Calculated properties

When GdOF (gadolinium oxide fluoride) (space group P4/nmm) is calculated with SevenNet-0 (machine-learned potential), the ΔH_f is -3.68 eV per atom. Experimentally, GdOF (R-3m) has a formation enthalpy of -1201 kJ/mol (powder, 298 K, oxide melt drop solution calorimetry).

We ran PBEsol on Cd3SnTe4 (space group I-42m) and found that its hole effective mass (harmonic mean over directions) is 0.587 m_0.

We ran r2SCAN on Ga3Al2N5 (space group Imm2) (remark: without LO-TO splitting) and found that its highest-frequency Γ mode without LO–TO splitting is 765 cm⁻¹.

When ZrTi2S5Se (space group P3m1) is calculated with rVV10, the computed energy band gap is 0.00 eV.

We ran r2SCAN on Pb2HgSe2Te (space group P-3m1) and found that its atomic volume is 29.0 Å3/atom.

When CMo2 (space group P-3m1) (+1.5% biaxial strain in the (10-10) plane) is calculated with PBEsol, the computed energy band gap is 0.00 eV. Experiment gives unstrained CMo2 (phase not stated) a band gap of 0 eV (a metal, no gap).

We ran HSE06 on K4SiCN4 (space group C2/m) and found that its elastic-constant Debye temperature T_D is 267.2 K.

We ran HSE06 on ZnInAsSe (space group R3m) (under biaxial strain of -1% in the (0001) plane) and found that its atomic volume is 25.6 Å3/atom.

We ran HSE06 on wolframite-type gallium orthoniobate and found that its computed lowest direct bandgap is 4.804 eV.

We ran PET-MAD-S 1.6 (machine-learned potential) on ordered Cd0.8Zn0.2S0.4Te0.6 (space group R3m) and found that its wavenumber of the lowest-lying optical phonon at the Brillouin zone centre (negative if imaginary) is 23.74 cm⁻¹.

We ran SevenNet-0 (machine-learned potential) on Tl2SiSe3 (space group P-1) (-2.4% biaxial strain in the (001) plane) and found that its atomic volume is 31.8 Å3/atom.

We ran r2SCAN on CsRbTeF6 (space group P3) (+1% (0001) biaxial strain, out-of-plane dimension fixed) (remark: without LO-TO splitting) and found that its highest-frequency Γ mode without LO–TO splitting is 523 cm⁻¹.

When Y2ScPt6Pd3 (space group C2/m) is calculated with optB88-vdW, the density of electronic states g(E) within roughly 0.4 eV on either side of the Fermi level is 0.702 states/eV per atom.

We ran PBEsol on Cs2TiBr6 (space group Fm-3m) (on the lattice of Cs2ZrBr6) and found that its static k value is 8.2.

When In2CuGa3O6 (space group C2/m) (under biaxial strain of +1.5% in the (001) plane) is calculated with PBEsol, the computed energy band gap is 0.00 eV.

When InAu2AsS4 (space group P1) (at 6 GPa) is calculated with r2SCAN (remark: without LO-TO splitting), the highest-frequency Γ mode without LO–TO splitting is 380 cm⁻¹.

We ran PBEsol on SrCa2Ag2Zn (space group C2/m) and found that its density of electronic states g(E) within roughly 0.4 eV on either side of the Fermi level is 0.719 states/eV per atom, its polycrystalline shear modulus in the Voigt-Reuss-Hill approximation is 15.99 GPa, its isotropic Young's modulus in the Voigt–Reuss–Hill (VRH) scheme is 41.90 GPa, its highest phonon frequency at q = 0 for the cell used in the calculation is 180.6 cm⁻¹, its enthalpy of mixing ΔH_mix from the Cmmm end members Ca3Ag2Zn and Sr3Ag2Zn is 14.13 meV atom⁻¹ and its Poisson's ratio ν_H in the Hill approximation is 0.310.

When MgAuZn2 (space group I4/mmm) (cell parameters taken from MgPdZn2) is calculated with HSE06, the wavenumber of the lowest-lying optical phonon at the Brillouin zone centre (negative if imaginary) is 106.2 cm⁻¹.

When Zn2SiO4 (zinc orthosilicate) (space group Imma) is calculated with r2SCAN, the computed energy band gap is 2.68 eV. When Zn2SiO4 (willemite, R-3) is measured, the band gap is 5.4 eV.

When Ta2Nb2CN (space group P3m1) (-1% biaxial strain in the (0001) plane) is calculated with r2SCAN+SOC, the atomic volume is 13.5 Å3/atom.

We ran SCAN on Cs2AgCl7 (space group I4/mmm) (uniaxial strain ε = +0.8% along [001]) and found that its computed lowest direct bandgap is 1.130 eV.

We ran r2SCAN on ordered AlP0.25As0.75 (space group Pmm2) (uniaxial strain ε = -3% along [001]) and found that its largest As–ligand distance in the first coordination shell is 2.456 Å and its ⟨ε_⊥⟩ is 1.011 %.

We ran HSEsol on Fe5NiGa2 (space group I4/mmm) (remark: doubtful: the cell isn't fully relaxed) and found that its density of electronic states g(E) within roughly 0.4 eV on either side of the Fermi level is 0.337 states/eV per atom, its spin polarisation of the electronic states near the Fermi level is -28.31 %, its maximum atom-resolved spin moment is 3.015 Bohr magnetons and its enthalpy of mixing ΔH_mix from the Pm-3m end members Fe3Ga and Ni3Ga is -10.77 meV atom⁻¹.

We ran PBEsol on SiC (carborundum) (space group I212121) (under biaxial strain of -0.5% in the (001) plane) (remark: without LO-TO splitting) and found that its highest-frequency Γ mode without LO–TO splitting is 871 cm⁻¹. In the lab, unstrained SiC (3-layer polytype, F-43m) shows a highest zone-centre phonon of 795 cm⁻¹ (Raman).

We ran rVV10 on HgGaSSe (space group R3m) (remark: without LO-TO splitting) and found that its highest-frequency Γ mode without LO–TO splitting is 277 cm⁻¹.

We ran HSE06 on chalcopyrite zinc tin nitride (under biaxial strain of +0.5% in the (001) plane) and found that its wavenumber of the lowest-lying optical phonon at the Brillouin zone centre (negative if imaginary) is 148.0 cm⁻¹.

When Sc4As3Te (space group Cmmm) is calculated with HSE06 (remark: without LO-TO splitting), the highest-frequency Γ mode without LO–TO splitting is 285 cm⁻¹.

We ran PBEsol on rutile tin(IV) oxide and found that its computed energy band gap is 0.84 eV. In the lab, it shows a band gap of 3.54 eV (rutile, 298 K, direct).

When SrZn2SiAs (space group I4mm) is calculated with PBEsol (remark: without LO-TO splitting), the highest-frequency Γ mode without LO–TO splitting is 283 cm⁻¹.

We ran r2SCAN on FrAu2CuSe2 (space group C2/m) and found that its shortest Fr–neighbor distance in the first coordination shell is 3.722 Å and its largest Fr–ligand distance in the first coordination shell is 4.606 Å.

When CaWO4 (calcium wolframate) (space group I41/a) (uniaxial strain ε = +1% along [001]) is calculated with PBEsol, the static k value is 11.4. Experimentally, unstrained CaWO4 (I41/a) has a static permittivity of 10 (ceramic, microwave frequency).

We ran r2SCAN on Ru2Ni (space group P-3m1) (under biaxial strain of +2.4% in the (0001) plane) and found that its atomic volume is 13.2 Å3/atom.